revM06 predicts that Mg2 S5 Zn3 (R3m) has a calculated band gap of 5.12 eV.

Experiment gives Ag1 In2 (C16, I4/mcm) a band gap of 0 eV (a metal, no gap). LAK predicts that Ag1 In2 (Fm3̄m) has a calculated band gap of 0.00 eV.

As measured, Al (phase not stated) has a band gap of 0 eV (a metal, no gap). HSE06 gives Al (Cmcm) a calculated band gap of 0.00 eV.

r2SCAN+SOC gives B1 Co2 Ga2 La1 (P4/mmm) a calculated band gap of 0.00 eV.

HSE06 gives Cd3 Mg1 Se4 (R3m) a calculated band gap of 1.82 eV.

HSE06 gives Pt3 V1 (Pm3̄m) (uniaxial [001] strain of +3%, laterally clamped) a calculated band gap of 0.00 eV.

LDA gives Al5 As1 N2 P2 (I4̄m2) (at p = 6 GPa) a calculated band gap of 1.00 eV.

mTASK gives Ga2 Si1 Te1 (I4̄2d) a calculated band gap of 1.67 eV.

rVV10 gives Ga1 Sb1 Se1 Te2 (C2/m) a calculated band gap of 0.00 eV.

HISS gives C1 Nb1 Ta1 (Cm) a calculated band gap of 0.00 eV.

rVV10 gives HfZrTiS6 (Cm) (-2.4% uniaxial strain along [010]) a calculated band gap of 0.35 eV.

DD-r2SCANH predicts that B2 K1 Li1 O4 (I4̄) has a calculated band gap of 9.82 eV.

mBEEF gives Ba4 O3 (P4̄3m) (+3.6% biaxial strain in (111), no Poisson relaxation) a calculated band gap of 0.38 eV.

HSE06 predicts that Cu1 Mg1 Ru1 Sc1 (F4̄3m) has a calculated band gap of 0.00 eV.

PBEsol+D3+SOC predicts that SrBaMgPAs (Cmc21) has a calculated band gap of 0.91 eV.

optB88-vdW gives Cu2 Sn2 Y1 Zr1 (P6̄m2) a calculated band gap of 0.00 eV.

N12-SX predicts that Ge3Si (P3m1) has a calculated band gap of 0.78 eV.

When TiS2 (P-3m1) is measured, the band gap is 0.3 eV (give or take 0.1, an indirect gap, at an unstated temperature, by angle-resolved photoemission, on a nearly stoichiometric sample). TM predicts that 1T-TiS₂ (P3̄m1) (remark: doubtful: the gap is so narrow that the bands may be crossed or inverted) has a calculated band gap of 0.02 eV.

HSE06 predicts that AlGaTe3 (Cc) (-1% biaxial strain in the (100) plane) has a calculated band gap of 1.21 eV.

mBJ predicts that Al1 Na1 Te4 Zn2 (I4̄2m) has a calculated band gap of 2.28 eV.

SCAN+rVV10 predicts that Br2 Cl4 Ga1 Ge1 Rb1 (C2) has a calculated band gap of 2.85 eV.

M08-SO predicts that Pb5 Se6 Sr1 (C2/m) (at p = 1.5 GPa) has a calculated band gap of 3.12 eV.

AM05 predicts that Ag1 Zn6 Zr2 (P6/mmm) has a calculated band gap of 0.00 eV.

When unstrained Ag2CdSiS4 (Pmn21) is measured, the band gap is 2.56 eV (powder, diffuse reflectance). HSE06 predicts that wurtz-stannite Ag₂CdSiS₄ (+1.2% biaxial strain parallel to (010)) has a calculated band gap of 2.22 eV.